DFT results

| Crystal | Symmetry | System | Theory | Remark | Result | measured |
|---|---|---|---|---|---|---|
| CuHg2GaS4 | No. 121 | - | HSE | - | energy of formation -0.45 eV per atom | - |
| NbMoNi2Co4 | Cmmm | - | SevenNet-0 (machine-learned potential) | without LO-TO splitting | top optical phonon 249 cm⁻¹ | - |
| PbSn4Se5 | R-3m | - | PET-MAD-S 1.6 (machine-learned potential) | - | volume 27.9 Å³ per atom | - |
| C28H12F4N4O2S2 | No. 2 | - | HSE06+D3 | - | volume 11.4 Å³ per atom | volume = 11.58 Å³/atom (298 K, diffraction) |
| MnGe | Pm-3m | - | SCAN | - | density of states within about 0.2 eV of the Fermi level 0.918 states/eV per atom; mean Fermi velocity 4.419 10⁵ m/s; spin polarisation near the Fermi level -59.67 %; largest spin moment on one atom 3.725 μB | MnGe (B20, P213): ordered moment = 1.81 μB (for Mn, neutron powder diffraction) |
| K2Li4SbAs | No. 25 | (001) plane strained biaxially by +0.75% | GGA-PBEsol | - | median energy of the optical transitions 3.380 eV; energy relative to the unstrained cell 0.350 meV/atom; mean in-plane stress, positive in tension 0.354 GPa | - |
| NaScRuH6 | No. 216 | - | GGA-PBEsol | - | lowest optical phonon at the zone centre (negative if imaginary) 184.0 cm⁻¹ | - |
| MgPt2Ni | No. 123 | AFM, alternating (001) planes | HSE | - | net moment 0.00 μB per atom | - |
| rock salt ScSe | - | - | GW (G0W0 from PBEsol) | - | density of states within about 0.2 eV of the Fermi level 0.570 states/eV per atom; mean Fermi velocity 7.150 10⁵ m/s | - |
| C16H10ZnN4O2 | No. 2 | at p = 2 GPa | r2SCAN+D3(BJ) | doubtful | mean electron mass 6.38 electron masses | - |
| IrRh3Al12 | Imm2 | - | r²SCAN | - | volume 15.2 Å³ per atom | - |
| LiAc2OsSe6 | No. 225 | - | SevenNet-0 (machine-learned potential) | - | energy of formation -1.00 eV per atom | - |